We ran r²SCAN on tetragonal Re₂FeB₂ (P4/mbm) and found that its density of states within about 0.2 eV of the Fermi level is 0.632 states/eV per atom.
We ran GFN1-xTB (tight binding) on wurtzite AlP (P63mc) (+1.12% shear strain between [11-20] and [0001]) and found that its energy relative to the unstrained cell is 0.261 meV/atom and its shear stress is 0.345 GPa.
We ran GGA-PBE on orthorhombic NaYZr₂O₆ (Amm2) (started as Amm2) and found that its volume is 14.3 Å³/atom.
We ran GGA-PBEsol on tetragonal Hf₃NbN₄ (P4/mmm) and found that its calculated band gap is 0.00 eV.
We ran MACE-MPA-0 (machine-learned potential) on an ultrathin sheet of HfSe₂ and found that its mean in-plane Young's modulus of the sheet is 63.06 N/m.
We ran HSE06@PBE on monoclinic SiO₂ (Cc) (at 4 GPa) and found that its calculated smallest direct gap is 7.788 eV. Experiment gives SiO2 (P42/mnm) at ambient pressure an optical gap of 8.75 eV (single crystal, 290 K, optical absorption threshold).
We ran GGA-PBE on tetragonal In₂AlN₃ (I4̄m2) and found that its shear modulus (Hill average) is 67.79 GPa, its Young's modulus (Hill average) is 175.6 GPa, its elastic constant C11 is 257.4 GPa, its elastic constant C12 is 54.27 GPa and its elastic constant C13 is 117.5 GPa.
When hexagonal ordered Ta₀.₅Nb₀.₅Co₂ (P6̄m2) (-2.4% biaxial strain in the (0001) plane) is calculated with GGA-PBE, the calculated band gap is 0.00 eV.
We ran PET-OMat-S (machine-learned potential) on cubic FeGa₄ (Im3̄m) and found that its formation energy is -0.12 eV/atom.
We ran PBE+D3(BJ) on ZnGeS3 (R3m) and found that its volume is 18.8 Å³/atom.
We ran GGA-PBEsol on cubic AgAu₂Bi (F4̄3m) and found that its formation energy is 0.10 eV/atom.
When a sheet of MnCl2 (on the lattice of CoCl2) is calculated with HSE, the ionization potential is 7.29 eV.
When hexagonal ZrFe₆Ge₆ (P6/mmm) is calculated with TPSS, the magnetic moment is 0.92 μB/atom.
When monoclinic HfZrSiGe (Pm) (-1% biaxial strain in the (001) plane) is calculated with r²SCAN, the lattice constant a is 5.267 Å, the lattice constant b is 3.745 Å, the lattice constant c is 7.600 Å, the density is 8.739 g/cm³, the mean distance to the nearest neighbour is 2.597 Å and the shortest distance from Zr to its first shell of neighbours is 2.690 Å.
When monoclinic TiGeO₄ (P2₁/c) (-3% uniaxial strain along [100]) is calculated with GGA-PBEsol (remark: doubtful), the static dielectric constant is 137.4.
We ran PET-OMat-S (machine-learned potential) on orthorhombic AuCuSn₂ (Pmma) and found that its formation energy is -0.10 eV/atom.
When orthorhombic Rb₂PtS₂ (Immm) (-1.5% biaxial strain in the (001) plane) is calculated with PET-OMAD-S (machine-learned potential), the volume is 25.1 Å³/atom. In the lab, unstrained Rb2PtS2 (Immm) shows a volume of 26.33 Å³/atom (diffraction).
When hexagonal InBNAs (P6̄m2) is calculated with PBE+D3(BJ), the shear modulus (Hill average) is 24.75 GPa, the Young's modulus (Hill average) is 65.73 GPa, the elastic constant C11 is 299.5 GPa, the elastic constant C12 is 152.9 GPa and the elastic constant C13 is 5.46 GPa.
When AlCu (P-6m2) (+2% uniaxial strain along [1-100]) is calculated with AM05, the volume is 13.3 Å³/atom. Experiment gives unstrained AlCu (C2/m) a volume of 14.03 Å³/atom (diffraction).
When SiC3 (R3m) (+1.5% biaxial strain in the (0001) plane) is calculated with MEAM (force field), the energy relative to the unstrained cell is 6.323 meV/atom and the mean in-plane stress, positive in tension is 9.020 GPa.
When NbSi2CGe2 (P3m1) is calculated with GGA-PBEsol, the density is 5.493 g/cm³, the mean distance to the nearest neighbour is 2.189 Å, the lattice constant a is 3.084 Å, the lattice constant c is 11.24 Å and the mean distance from the Nb site to its 10 nearest neighbours is 2.911 Å.
When rutile TiO₂ (+1% biaxial strain in the (001) plane, other dimensions held) is calculated with r²SCAN (remark: doubtful: two programs disagree under PBEsol), the lowest optical phonon at the zone centre (negative if imaginary) is -58.01 cm⁻¹.
We ran GGA-PBE on MnB (Cmcm) and found that its volume is 8.3 Å³/atom. Experiment gives MnB (Pnma) a volume of 8.59 Å³/atom (300 K, diffraction).
When zinc-blende Si₀.₅Ge₀.₅ is calculated with GW (G0W0@PBE), the calculated band gap is 1.03 eV. Experimentally, Si0.5Ge0.5 (alloy, amorphous) has an optical gap of 1.45 eV (film, hydrogenated a-Si,Ge:H, about 50 at.% Ge, glow discharge, Tauc plot).